Calculated properties

cubic KMnCl3, under biaxial strain of -3% in the (111) plane | r²SCAN (remark: doubtful) | electron effective mass m* 5.59 m₀
Sc3O (P6322), +1.5% biaxial strain in the (0001) plane | rSCAN | theoretical bandgap 0.0 eV
LaOsAl4 (Pmma), under biaxial strain of +1.2% in the (010) plane | PBEsol | D(E) averaged from about 0.4 eV below to about 0.4 eV above E_F 0.418 states/eV per atom | average of the two in-plane principal stresses (tension taken as positive) 1.826 GPa
Cd4MnPd5 (P4/mmm) | PBEsol (remark: not the ground state) | V/N 16 Å³ per atom
VPO5 (P42/mbc) | PBEsol | static dielectric constant 11
Al4PBiSb2 (I-42m) | r²SCAN | electron effective mass m* 0.28 m₀
LuInCu2Te4 (P2/m) | PET-OMat-S (machine-learned potential) | bulk modulus B 40 GPa
Ag4AuIn3 (P2/m) | PBEsol | V/N 19 Å³ per atom
AgI3 (R-3m), at 3 GPa | MS0 | V/N 35 Å³ per atom
Cs2SnPbSe6 (P1), under biaxial strain of +2% in the (001) plane | r²SCAN | V/N 37 Å³ per atom
SnSe2 (R-3m) | r²SCAN+D3(BJ) | V/N 27 Å³ per atom [measured: SnSe2 (P-3m1): volume 25.74 Å³/atom (diffraction)]
CIF3 (Cmc21), under biaxial strain of +0.75% in the (010) plane | HSE06+BSE | E_b^exc of the direct-exciton ground state 2.502 eV | energy of the lowest optically active exciton 3.787 eV
HfMoN2 (P-6m2), under 8 GPa | r²SCAN | D(E) averaged from about 0.2 eV below to about 0.2 eV above E_F 0.342 states/eV per atom
In3GaP2As2 (Cmm2) | PBEsol | energy difference ΔE with respect to the Amm2 ordered configuration -7.029 meV atom⁻¹
KAlSe2 (I4/mcm) | HSE06+BSE | median ħω of optical transitions 5.893 eV
CoPt (P-3m1), under biaxial strain of +1% in the (0001) plane | PBEsol | out-of-plane strain normal to (0001) -0.774 %